First-principles data

At the r²SCAN level, NbMnRhGa in F$\bar{4}$3m, #216 shows a maximum sphere-projected spin moment of 3.35 Bohr magnetons. At the r²SCAN level, Sr$_{2}$BiMnS$_{5}$ in Cmc2$_{1}$, #36 shows a maximum sphere-projected spin moment of 3.46 Bohr magnetons and an energy difference E$_{non}$-AM − E$_{AM}$ between the most stable non-altermagnetic and altermagnetic orders of -14 meV per magnetic atom. According to r2SCAN+U, ScTiV2O6 in R3 has a maximum sphere-projected spin moment of 1.98 Bohr magnetons. According to r2SCAN+U, YCrIrO$_{6}$ in P$\bar{3}$1c, #163 has a maximum sphere-projected spin moment of 2.23 Bohr magnetons. According to r²SCAN, GaRhO$_{4}$ in P2$_{1}$/c, #14 has a maximum sphere-projected spin moment of 0.58 Bohr magnetons and an energy difference E$_{non}$-AM − E$_{AM}$ between the most stable non-altermagnetic and altermagnetic orders of -12 meV per magnetic atom. At the r²SCAN level, Nb$_{2}$Co$_{2}$Au in P4/mbm, #127 shows a maximum sphere-projected spin moment of 1.09 Bohr magnetons, a splitting between spin-up and spin-down bands averaged over the top 1 eV of filled states of 0.078 eV, an average spin splitting in the lowest 1 eV of unoccupied states of 0.076 eV, a maximal spin polarization P of the charge current of 19 % and an energy difference E$_{non}$-AM − E$_{AM}$ between the most stable non-altermagnetic and altermagnetic orders of 11 meV per magnetic atom. According to r²SCAN, Ti6CoZn in I4/mmm has a maximum sphere-projected spin moment of 1.55 Bohr magnetons. According to r²SCAN, CuMgF5 in Immm has a maximum sphere-projected spin moment of 1.18 Bohr magnetons. At the r²SCAN level, tetragonal zirconium titanium silver nitride ZrTi₂AgN in P4/mmm shows a maximum sphere-projected spin moment of 0.35 Bohr magnetons. At the r²SCAN level, LaMn$_{2}$SiC in Cmcm, #63 shows a maximum sphere-projected spin moment of 2.59 Bohr magnetons and an energy difference E$_{non}$-AM − E$_{AM}$ between the most stable non-altermagnetic and altermagnetic orders of -103 meV per magnetic atom. According to r²SCAN, Cr2Pd9In in P4/mmm has a maximum sphere-projected spin moment of 3.40 Bohr magnetons. According to r²SCAN, MnPd6Zn in P4/mmm has a maximum sphere-projected spin moment of 4.13 Bohr magnetons. According to r²SCAN, BaCoS$_{2}$ in P2$_{1}$/m, #11 has a maximum sphere-projected spin moment of 2.22 Bohr magnetons. Measurements on BaCoS2 (P4/nmm) find an ordered moment of 3 μB (for Co, roughly, by neutron diffraction, on a powder). At the r²SCAN level, NaBaCrH$_{6}$ in F$\bar{4}$3m, #216 shows a maximum sphere-projected spin moment of 2.08 Bohr magnetons. At the r2SCAN+U level, K$_{2}$FeP$_{2}$O$_{7}$ in P$\bar{4}$2$_{1}$m, #113 shows a maximum sphere-projected spin moment of 3.38 Bohr magnetons, a splitting between spin-up and spin-down bands averaged over the top 1 eV of filled states of 0.000 eV, an average spin splitting in the lowest 1 eV of unoccupied states of 0.00 eV and an energy difference E$_{non}$-AM − E$_{AM}$ between the most stable non-altermagnetic and altermagnetic orders of 0.0 meV per magnetic atom. At the r2SCAN+U level, SrCuCoF$_{6}$ in C2, #5 shows a maximum sphere-projected spin moment of 2.63 Bohr magnetons. At the r²SCAN level, Ta3Nb4Mn in P4/mmm shows a maximum sphere-projected spin moment of 2.84 Bohr magnetons. According to r²SCAN, manganese borohydride in I4$_{1}$/acd, #142 has a maximum sphere-projected spin moment of 4.00 Bohr magnetons and an energy difference E$_{non}$-AM − E$_{AM}$ between the most stable non-altermagnetic and altermagnetic orders of -1.4 meV per magnetic atom. According to r²SCAN, VPdPt$_{2}$ in I4/mmm, #139 has a maximum sphere-projected spin moment of 1.39 Bohr magnetons. According to r²SCAN, zirconium cobalt hydride in Cmcm, #63 has a maximum sphere-projected spin moment of 1.17 Bohr magnetons. At the r2SCAN+rVV10 level, CsPaSe$_{2}$Cl in P2$_{1}$/m, #11 shows a maximum sphere-projected spin moment of 0.93 Bohr magnetons. At the r2SCAN+U level, 4H-barium manganite shows a maximum sphere-projected spin moment of 2.56 Bohr magnetons and an energy difference E$_{non}$-AM − E$_{AM}$ between the most stable non-altermagnetic and altermagnetic orders of -49 meV per magnetic atom. In experiments on BaMnO3 (P63cm), the ordered moment is 1.31 μB (for Mn, at 1.7 K, by neutron diffraction, on a powder). According to r2SCAN+U, TlCu$_{2}$O$_{2}$ in Imma, #74 has a maximum sphere-projected spin moment of 0.62 Bohr magnetons and an energy difference E$_{non}$-AM − E$_{AM}$ between the most stable non-altermagnetic and altermagnetic orders of -17 meV per magnetic atom. At the r2SCAN+U level, MoO(PO$_{4}$) in P$\bar{1}$, #2 shows a maximum sphere-projected spin moment of 0.43 Bohr magnetons. At the r2SCAN+U level, tetragonal Cr1 Ge1 O6 Ti1 in P4₂nm shows a maximum sphere-projected spin moment of 1.75 Bohr magnetons and an energy difference E$_{non}$-AM − E$_{AM}$ between the most stable non-altermagnetic and altermagnetic orders of -8.3 meV per magnetic atom. According to r²SCAN, WMn4Ru in F-43m has a maximum sphere-projected spin moment of 2.23 Bohr magnetons, a splitting between spin-up and spin-down bands averaged over the top 1 eV of filled states of 0.161 eV, an average spin splitting in the lowest 1 eV of unoccupied states of 0.15 eV and an energy difference E$_{non}$-AM − E$_{AM}$ between the most stable non-altermagnetic and altermagnetic orders of 38 meV per magnetic atom. According to r2SCAN+rVV10, MnAuSe$_{2}$ in Ibam, #72 has a maximum sphere-projected spin moment of 3.53 Bohr magnetons. At the r²SCAN level, Gd$_{3}$Pd$_{2}$ in P2$_{1}$/c, #14 shows a maximum sphere-projected spin moment of 7.20 Bohr magnetons and an energy difference E$_{non}$-AM − E$_{AM}$ between the most stable non-altermagnetic and altermagnetic orders of -21 meV per magnetic atom. According to r2SCAN+U, La2NiO4 in Cmce has a maximum sphere-projected spin moment of 1.61 Bohr magnetons, a splitting between spin-up and spin-down bands averaged over the top 1 eV of filled states of 0.015 eV, an average spin splitting in the lowest 1 eV of unoccupied states of 0.010 eV and an energy difference E$_{non}$-AM − E$_{AM}$ between the most stable non-altermagnetic and altermagnetic orders of -0.2 meV per magnetic atom. When La2NiO4 (Cmce) is measured, the ordered moment is 1.7 μB (for Ni, roughly, by neutron diffraction). According to r²SCAN, LaFeSi$_{2}$ in P$\bar{1}$, #2 has a maximum sphere-projected spin moment of 1.98 Bohr magnetons. At the r²SCAN level, WFeB$_{2}$ in Pnma, #62 shows a maximum sphere-projected spin moment of 1.85 Bohr magnetons, a splitting between spin-up and spin-down bands averaged over the top 1 eV of filled states of 0.070 eV, an average spin splitting in the lowest 1 eV of unoccupied states of 0.073 eV, a maximal spin polarization P of the charge current of 15 % and an energy difference E$_{non}$-AM − E$_{AM}$ between the most stable non-altermagnetic and altermagnetic orders of 0.0 meV per magnetic atom. At the r2SCAN+rVV10 level, C$_{4}$H$_{9}$CuNO$_{3}$ in P2$_{1}$/c, #14 shows a maximum sphere-projected spin moment of 0.64 Bohr magnetons and an energy difference E$_{non}$-AM − E$_{AM}$ between the most stable non-altermagnetic and altermagnetic orders of -14 meV per magnetic atom.